Calculated properties

GAM gives TaNb₃Pt₂Si₄ (space group Cm) (on the lattice of TaNb3Ni2Si4) a DOS within ~0.2 eV of E_F of 0.287 states/eV per atom.

DFT-HSE06 gives PdTe₂ (space group Pa-3) (at 4 GPa) a calculated band gap of 0.00 eV. Measurements on PdTe2 (P-3m1) at ambient pressure find a band gap of 0 eV (a metal, no gap).

DFT-r2SCAN predicts that Ag₂Cu₃CoSn₂ (space group Pm) has a minimum first-shell coordination distance d_min of Ag of 2.653 Å and a distance from Ag to its farthest first-shell neighbor of 3.156 Å.

PET-OMat-S (machine-learned potential) predicts that Mn₂SiSe₄ (space group I-42m) (remark: doubtful: it relaxed to a cell whose proportions differ from the given one's by over 8%) has a volume per atom of 26.8 A^3/atom.

vdW-DF2 predicts that vacancy-ordered double perovskite Rb₂PtCl₆ (space group Fm-3m) has a calculated minimum vertical band gap of 1.372 eV.

r2SCAN+D3(BJ) predicts that AlBiO₃ (space group C2/m) (+2% biaxial strain in the (001) plane, other dimensions held) (remark: doubtful) has a reciprocal of the direction-averaged inverse hole effective mass of 2.140 m_0.

GLLB-SC predicts that CO₂ phase III (+2.4% uniaxial strain along [100], other dimensions held) has a calculated minimum vertical band gap of 11.64 eV.

PET-MAD-S 1.6 (machine-learned potential) gives Pb₅Sn₂Te₇ (space group Immm) a lowest q = 0 optical phonon frequency ν_opt (minus sign if imaginary) of -48.15 cm⁻¹.

HSEsol predicts that Ga₂SiSe (space group Pmm2) has a calculated band gap of 0.90 eV.

DFT-r2SCAN gives HfZr₅Se₆ (space group P-62m) a DOS within ~0.4 eV of E_F of 0.408 states/eV per atom, a Hill shear modulus of 42.01 GPa, a Hill-averaged Young's modulus of 111.1 GPa, a C11 of 141.9 GPa, a C12 of 93.96 GPa and a C13 of 69.17 GPa.

SevenNet-l3i5 (machine-learned potential) gives MnAu2Ag6 (space group P-1) (-1% uniaxial strain along [100]) a strain energy E_s of 0.157 meV/atom and a uniaxial stress (+ tensile, − compressive) of -0.281 GPa.

DFT-r2SCAN gives Ti₂Cu₂Co₂ZnAl (space group P-4m2) a heat of formation of -0.27 eV atom⁻¹.

DFT-PBEsol predicts that SnSi₄ (space group I-4m2) (-2% biaxial strain in the (001) plane) has a strain energy E_s of 8.126 meV/atom and an average of the two in-plane principal stresses (tension taken as positive) of -2.951 GPa.

DFT-PBEsol gives MnRh₅Ag₂ (space group I4/mmm) (remark: not the ground state) a C13 of 157.6 GPa, a C33 of 277.1 GPa, a C44 of 112.6 GPa, a highest spin moment of any atom of 2.587 μB, a Voigt-Reuss-Hill Poisson ratio ν_VRH of 0.298 and a speed of sound (longitudinal, polycrystalline) of 5.388 km/s.

DD-r2SCANH predicts that ZnTiO₃ (space group Pnma) has a calculated minimum vertical band gap of 4.092 eV. Measurements on ZnTiO3 (R-3) find a band gap of 3.06 eV.

DFT (LDA) predicts that Ni₂CrSe₄ (space group P-42m) (remark: doubtful: it includes the strain energy of another functional's geometry) has a heat of formation of -0.30 eV atom⁻¹.